{"compound": "Zn2SnGeN4", "space_group": "Pc", "system": "-0.75% uniaxial strain along [001]", "method": "PET-MAD-S 1.6 (machine-learned potential)", "atomic volume [Å^3/atom]": 12}
{"compound": "ordered Zr₀.₅Ti₀.₅O₂", "space_group": "P2₁/m, #11", "method": "DFT-PBEsol", "atomic volume [Å^3/atom]": 11}
{"compound": "Sn₃NbSe₈", "space_group": "P6̄m2, #187", "method": "PBE+D3(BJ)", "atomic volume [Å^3/atom]": 23}
{"compound": "ordered WSe₁.₇₅Te₀.₂₅", "space_group": "Cm, #8", "system": "-0.8% uniaxial strain along [010]", "method": "PBE+D3(BJ)", "atomic volume [Å^3/atom]": 20}
{"compound": "ordered CuTe₀.₅Se₀.₅", "space_group": "P6̄m2, #187", "system": "-1% biaxial strain in the (0001) plane", "method": "MACE-MPA-0 (machine-learned potential)", "remark": "doubtful: it relaxed to a cell whose proportions differ from the given one's by over 8%", "atomic volume [Å^3/atom]": 19}
{"compound": "ScIn3N4", "space_group": "Pm", "method": "PET-OMat-S (machine-learned potential)", "atomic volume [Å^3/atom]": 16}
{"compound": "zincblende gallium arsenide", "system": "-1.5% uniaxial strain along [111]", "method": "bond-order (force field)", "atomic volume [Å^3/atom]": 23, "measured": "unstrained GaAs (F-43m): volume = 22.59 Å³/atom (diffraction)"}
{"compound": "GeHf₂O₆", "space_group": "C222, #21", "method": "DFT-PBEsol", "atomic volume [Å^3/atom]": 22}
{"compound": "delta-tungsten mononitride", "space_group": "P6̄m2, #187", "system": "+1% uniaxial strain along [1-100]", "method": "DFT-r2SCAN", "atomic volume [Å^3/atom]": 10, "measured": "unstrained WN (P-6m2): volume = 10.23 Å³/atom (diffraction)"}
{"compound": "MgZn2O3", "space_group": "Cmc21", "system": "-3% biaxial strain in the (001) plane", "method": "DFT-PBE", "atomic volume [Å^3/atom]": 12}
{"compound": "PbBaS₂", "space_group": "R3̄m, #166", "method": "SevenNet-0 (machine-learned potential)", "atomic volume [Å^3/atom]": 30}
{"compound": "SrCaFe2O6", "space_group": "P4/mmm", "system": "+1.5% biaxial strain in the (100) plane", "method": "DFT-PBE", "atomic volume [Å^3/atom]": 11}
{"compound": "CoFeSi₄", "space_group": "R3̄m, #166", "method": "DFT-PBE", "atomic volume [Å^3/atom]": 13}
{"compound": "ordered Ga₀.₅Al₀.₅As₀.₅Sb₀.₅", "space_group": "R3m, #160", "method": "PET-OMAD-S+D3(BJ) (machine-learned potential)", "atomic volume [Å^3/atom]": 25}
{"compound": "SiSn", "space_group": "P3m1", "method": "DFT (LDA)", "atomic volume [Å^3/atom]": 26}
{"compound": "Mn₆K₃O₁₃", "space_group": "C2/m, #12", "method": "PBE+U", "atomic volume [Å^3/atom]": 12}
{"compound": "B1 yttrium monoselenide", "method": "r2SCAN+rVV10", "atomic volume [Å^3/atom]": 24, "measured": "volume = 23.76 Å³/atom (diffraction)"}
{"compound": "Nb₃W", "space_group": "P2/m, #10", "method": "DFT-PBEsol", "atomic volume [Å^3/atom]": 17}
{"compound": "Si₃C", "space_group": "R3m, #160", "system": "at 5 GPa", "method": "Tersoff (force field)", "atomic volume [Å^3/atom]": 14}
{"compound": "ordered TiSi₀.₅Ge₀.₅", "space_group": "Pmmm, #47", "method": "PET-OMat-S (machine-learned potential)", "atomic volume [Å^3/atom]": 15}
{"compound": "ordered GaSe₀.₇₅S₀.₂₅", "space_group": "P3m1, #156", "system": "+1% biaxial strain in the (0001) plane", "method": "PBE+D3", "atomic volume [Å^3/atom]": 25}
{"compound": "PdPt₂Fe₉", "space_group": "P4/mmm, #123", "method": "EAM (force field)", "atomic volume [Å^3/atom]": 12}
{"compound": "HgZnSTe", "space_group": "P3m1", "system": "+0.75% biaxial strain in the (0001) plane", "method": "DFT-r2SCAN", "atomic volume [Å^3/atom]": 28}
{"compound": "NiPd₄Pt₃Si₈", "space_group": "Pm, #6", "system": "-1.5% uniaxial strain along [100]", "method": "DFT (LDA)", "atomic volume [Å^3/atom]": 14}